r2SCANh run on ordered PbS₀.₅Te₀.₅ [R-3m] finished: computed widest gap near the Fermi level = 1.158 eV, computed gap between filled and empty levels = 1.158 eV
DFT-r2SCAN run on In₂Au₂Ni₃ [R-3m], Ga_{In}, 25% Ga finished: density of states within about 0.4 eV of the Fermi level = 0.557 states/eV per atom
DFT-r2SCAN run on Sc₂BiY₅O₁₂ [P1] finished: mean electron mass = 1.62 electron masses
MACE-MPA-0 (machine-learned potential) run on Co2NiIr2Al5 [Cm] finished: bulk modulus = 203 GPa
DFT-r2SCAN run on SnInNi₃Se₂ [R-3m], Te_{Se}, 1 in 8 finished: density of states within about 0.4 eV of the Fermi level = 0.492 states/eV per atom
MACE-MPA-0 (machine-learned potential) run on SnGaPt₄ [P4/mmm], neutral Pt_{Sn}, 24-atom cell, from the pure elements finished: defect formation energy = 2.14 eV
DFT-r2SCAN run on AuPt(100) [Cmmm], 8.3 Å film (remark: doubtful) finished: density of states within about 0.2 eV of the Fermi level = 0.865 states/eV per atom
r2SCAN+D3(BJ) run on GaTi₃C [Cmmm], neutral Va_{Ga}, 30-atom cell finished: density of states within about 0.4 eV of the Fermi level = 0.684 states/eV per atom
rev-vdW-DF2 run on ordered GeSe₀.₂₅Te₀.₇₅ [Cm], As_{Te} (site 2 of 2), 1 in 9 (remark: doubtful: it includes the strain energy of another functional's geometry) finished: substitution energy = 0.52 eV
r2SCAN+rVV10 run on Hf₃GeO₈ [P2/m], neutral Oᵢ, 24-atom cell finished: computed widest gap near the Fermi level = 3.748 eV, computed gap between filled and empty levels = 3.748 eV
MACE-MPA-0 (machine-learned potential) run on AgTi₂Zr₃ [P4/mmm] finished: bulk modulus = 101 GPa
r2SCAN+rVV10+SOC run on InSb2Se3 [P-3m1], Pb substituting for Sb (3-fold site), 1 in 12 (remark: doubtful: it includes the strain energy of another functional's geometry) finished: substitution energy = 0.40 eV
DFT-HSE06 run on Cu₂ScO₄ [C2/c], Lu_{Sc}, 1 in 4 finished: density of states within about 0.4 eV of the Fermi level = 0.000 states/eV per atom, net spin moment of the cell = 4 μB, largest spin moment on one atom = 0.705 μB
PBEsol+DMFT run on Al₈C₃N₄ [R-3m], Mn_{Al} (next to 1 C and 3 N), 1 in 24 finished: largest lasting moment of a d shell in the paramagnet = 4.308 μB, largest instantaneous moment of a d shell = 4.378 μB
DFT-r2SCAN run on Al₄C₃ [C2/m] finished: onset of strong absorption (10 per μm) = 3.775 eV, reflectance at 589 nm = 23.07 %, refractive index at 589 nm = 2.849, extinction coefficient at 589 nm = 0.001, refractive index at 193 nm = 2.424, extinction coefficient at 193 nm = 2.316 [lab value: Al4C3 (phase not stated): refractive index 2.7 (at 589 nm, hexagonal)]
DFT (LDA) run on Pb8Se3Te5 [Pmm2], neutral Te vacancy (site 2 of 3), 32-atom cell, from the pure elements (remark: doubtful: it includes the strain energy of another functional's geometry) finished: defect formation energy = 2.30 eV
r2SCAN+SOC run on CaPt4Au8 [C2/m], neutral Au interstitial, 26-atom cell, from the pure elements (remark: doubtful: it includes the strain energy of another functional's geometry) finished: defect formation energy = 1.31 eV
DFT-r2SCAN run on ilmenite-type SnCaO₃ finished: lattice constant a = 5.502 Å, lattice constant c = 15.30 Å [lab value: a = 5.487, c = 15.287 Å (diffraction)]
HSEsol run on InHf₄C₂Sb(11-20) [P-6m2], 5.0 Å film (remark: doubtful: it includes the strain energy of another functional's geometry) finished: surface energy = 2.27 J/m²
MACE-MPA-0 (machine-learned potential) run on Sn₂Ta [P6₂22] finished: energy of formation = 0.11 eV per atom
WC run on MoRu6 [C2/m], (100) surface, 8.4 Å film (remark: doubtful: it includes the strain energy of another functional's geometry) finished: surface energy = 3.40 J/m²
DFT-HSE06 run on GaPd₂Mg [Fm-3m], neutral Ga_{Mg}, 32-atom cell finished: density of states within about 0.4 eV of the Fermi level = 0.281 states/eV per atom
DFT-HSE06 run on Sn₂Ca₆NF [I4/mmm], As_{Sn}, 1 in 6 (remark: doubtful: it includes the strain energy of another functional's geometry) finished: substitution energy = 0.19 eV
DFT-PBEsol run on Ba3ZnHgP4 [Cm] finished: transverse speed of sound in a polycrystal = 2.281 km/s, elastic Debye temperature = 255.2 K
HSE06+D3(BJ) run on ordered Hf₀.₆Ti₀.₄S₂ [C2/m], nanosheet, 1 layer finished: electron affinity = 5.37 eV
DFT-HSE06 run on Mg3ZrAu2 [Pmc21], (110) surface, 12.1 Å film finished: work function = 4.00 eV
DFT-r2SCAN run on Mo3Cr [P4/mmm], (110) surface, 4.3 Å film finished: mean distance to the nearest neighbour = 2.440 Å, distance between the film's outermost nuclei = 2.020 Å, shortest distance between two atoms = 2.399 Å
DFT-r2SCAN run on USrO₄ [R-3m] finished: volume = 13.7 Å³ per atom
DFT (LDA) run on Sc₆GeSe₂S₃(010) [C2/m], 11.2 Å film finished: work function = 3.43 eV
PET-OMat-S (machine-learned potential) run on La2Al2Ge [Cmcm] finished: volume = 25.8 Å³ per atom
HISS+SOC run on Zr₂SSeTe₂ [Pm], nanosheet, 1 layer finished: computed band gap = 0.27 eV
DFT-HSE06 run on ordered Mg₀.₈Zn₀.₂In(001) [P-1], 13.5 Å film (remark: doubtful: it includes the strain energy of another functional's geometry) finished: surface energy = 0.63 J/m²